[DFT (LDA)] Bi2Sb2Te5Se (space group Cm), (010) surface, 6.4 Å film: calculated minimum direct band gap = 0.530 eV
[HSE06@PBE] orthorhombic Zn2BeS2Te (space group Imm2), (0 1 0) facet, t_film = 5.9 Å: calculated minimum direct band gap = 2.455 eV
[HSE06@PBE] InS (space group P63/mmc), sheet, 2 layers: calculated minimum direct band gap = 2.158 eV; vs measured: bulk InS (β, orthorhombic): smallest direct gap = 2.58 eV
[PBE+D3(BJ)] rhombohedral CdPbS2 (space group R-3m), (10-10) facet, t_film = 6.9 Å: calculated minimum direct band gap = 1.383 eV
[hybrid DFT (HSE06)] tetragonal GeS2 (space group I-42d), (1 1 0) facet, t_film = 5.9 Å: calculated minimum direct band gap = 3.068 eV
[optB86b-vdW] monoclinic WSeS (space group C2/m): calculated minimum direct band gap = 1.395 eV; vs measured: WSeS (alloy, P63/mmc): optical gap = 1.77 eV (1 layer, micro-photoluminescence peak)
[PBE+D3(BJ)] orthorhombic Au2MgSiS4 (space group Pmn21), freestanding sheet, layer count 2: calculated minimum direct band gap = 1.818 eV
[HSE06@PBE] Sb2SSeTe (space group R3m): calculated minimum direct band gap = 0.647 eV
[DFT (LDA)] hexagonal Ca3S2Se (space group P-6m2), (11-20) facet, t_film = 8.0 Å: calculated minimum direct band gap = 2.160 eV
[MS2] GaAlAs2 (space group Cm): calculated minimum direct band gap = 1.685 eV
[GLLB-SC] Mg2PCl (space group P3m1), (11-20) surface, 7.9 Å film: calculated minimum direct band gap = 3.799 eV
[PBE0@PBE] tetragonal ordered Ga0.5Al0.5N (space group P4/mmm): calculated minimum direct band gap = 4.158 eV
[PBE+D3] tetragonal PbBaO3, (1 0 0) facet, t_film = 12.0 Å (remark: doubtful: the gap is so narrow that the bands may be crossed or inverted): calculated minimum direct band gap = 0.083 eV
[DFT-PBE] orthorhombic ordered PbS0.5Se0.5 (space group Pmn21), (1 0 0) facet, t_film = 8.6 Å: calculated minimum direct band gap = 1.118 eV; vs measured: bulk PbS0.5Se0.5 (alloy, Fm-3m): band gap = 0.33 eV (300 K)
[PBEsol+D3] monoclinic ordered In0.5Ga0.5Se (space group Cm), freestanding sheet, layer count 3: calculated minimum direct band gap = 1.653 eV
[DFT (r2SCAN)] monoclinic Ge2BiSbTe5 (space group Cm) (remark: doubtful: the cell's symmetry or starting geometry may have kept it from a lower structure): calculated minimum direct band gap = 0.302 eV